First-principles data

monoclinic NaOH [P21/m], (010) surface, 8.4 Å film | PBEsol | IP 4.2 eV
ordered CdSe₀.₅S₀.₅ [Pmn2₁], (100) surface, 8.6 Å thick film | revTPSS | IP 5.9 eV
SrS, (110) film, about 8 Å thick | SCAN | IP 4.4 eV
rubidium trisulfide [Cmc2₁], (100) surface, 7.4 Å thick film | PBE+D3(BJ) | IP 4.5 eV
germanium monosulfide [R3m], (112̄0) surface, 3.8 Å thick film | PBEsol | IP 5.0 eV; vs expt.: GeS (orthorhombic (GeS-type, Pnma)): ionisation energy 5.7 eV (photoemission)
LaY₂LuO₆ [P3m1], (112̄0) surface, 7.4 Å thick film | RPBE | IP 3.8 eV
GeI2, sheet | r²SCAN | IP 5.9 eV
CuGaSTe [R3m], (112̄0) surface, 7.9 Å thick film | HSE06 | IP 5.5 eV
bismuth(III) telluride [R3̄m], two-dimensional crystal, layer count 2 | PBE+D4 | IP 4.2 eV; vs expt.: Bi2Te3 (R-3m): ionisation energy 5.3 eV (photoemission threshold)
rhombohedral indium(III) oxide, (0001) surface, 9.7 Å thick film | PBE | IP 6.5 eV; vs expt.: In2O3 (Ia-3): ionisation energy 8.15 eV
monoclinic KO3Cl [P21/m], (010) surface, 16.8 Å film | HSE06@PBE | IP 7.8 eV
Ga2TeSe [R3m], sheet, 2 layers | HSE06@PBE (remark: doubtful) | IP 5.8 eV
Ga₂AlP₃ [I4̄m2], (100) surface, 5.8 Å thick film | PBEsol | IP 5.5 eV
GaAlAsSb [R3m], (11-20) surface, 4.2 Å film | HSE06@PBE | IP 5.5 eV
ordered Sn₀.₅Ge₀.₅O₂ [P2₁/c], (001) surface, 5.1 Å thick film | LDA | IP 7.5 eV
CdBeSeTe [P3m1], (112̄0) surface, 6.2 Å thick film | PBE | IP 5.7 eV